How well do first-principles methods describe monoclinic ZnAs2?

Volume. Calculations give 24.76 Å³/atom with BEEF-vdW, 23.19 Å³/atom with SCAN, 24.17 Å³/atom with DFT (PBE), 23.58 Å³/atom with PBE0, 22.79 Å³/atom with OFR2, 22.95 Å³/atom with DFT (PBEsol), 23.25 Å³/atom with r2SCAN meta-GGA, 23.11 Å³/atom with PBE+D3, 23.65 Å³/atom with HSE06 hybrid DFT, 24.82 Å³/atom with revPBE, 23.26 Å³/atom with revTPSS, 22.83 Å³/atom with r2SCAN+D3, 26.68 Å³/atom with vdW-DF2 and 22.2 Å³/atom with DFT-LDA. Experiment gives 23.29 Å³/atom (diffraction).

Formation energy. Calculations give -0.139 eV/atom with revPBE, -0.154 eV/atom with HSE06+D3, -0.078 eV/atom with PBE+D3, -0.223 eV/atom with r2SCAN meta-GGA, -0.161 eV/atom with DFT (PBE), -0.232 eV/atom with PBE0, -0.106 eV/atom with DFT-LDA, -0.229 eV/atom with HSE06 hybrid DFT, -0.072 eV/atom with revTPSS, -0.201 eV/atom with r2SCAN+D3, -0.276 eV/atom with r2SCAN0, -0.107 eV/atom with DFT (PBEsol), -0.221 eV/atom with HSEsol and -0.261 eV/atom with LAK. In the lab it is -7.6 kcal/mol, or -0.11 eV/atom (formation enthalpy, 298 K) and -41.8 kJ/mol, or -0.144 eV/atom (formation enthalpy, single crystal, 298.15 K).

Static dielectric constant. Calculations give 12.8 with r2SCAN meta-GGA. Measurements give 15.

Debye temperature. Calculations give 302 K with r2SCAN meta-GGA. Experiment gives 234 K (monoclinic).

Electron mass. Calculations give 0.17 m_e with r2SCAN meta-GGA and 0.17 m_e with r2SCAN+rVV10. Experiment gives 0.35 m_e (monoclinic).

Band gap. Calculations give 0.43 eV with SCAN+rVV10, 0.46 eV with SCAN, 0.23 eV with DFT (PBE), 0.92 eV with HSE06 hybrid DFT, 0.95 eV with an optimally tuned hybrid with spin-orbit coupling, 1.00 eV with GW (G₀W₀@r2SCAN), 1.52 eV with PBE0, 0.24 eV with DFT (PBEsol), 0.27 eV with vdW-DF-cx, 0.93 eV with TASK, on the r2SCAN structure, 0.57 eV with MS2, 0.21 eV with DFT-LDA, 0.90 eV with HSE06 with spin-orbit coupling, on the r2SCAN structure and 0.52 eV with r2SCAN meta-GGA. Experiment gives 0.92 eV, 0.98 eV (300 K, exciton line in transmission plus binding energy) and 0.9 eV (298 K).

Bulk modulus. Calculations give 60 GPa with r2SCAN meta-GGA and 63 GPa with r2SCAN+rVV10. Measurements give 56 GPa.

Density. Calculations give 5.19 g/cm³ with r2SCAN+rVV10, 5.04 g/cm³ with HSE06 hybrid DFT and 5.12 g/cm³ with r2SCAN meta-GGA. Measurements give 5.08 g/cm³ and 4.94 g/cm³ (monoclinic).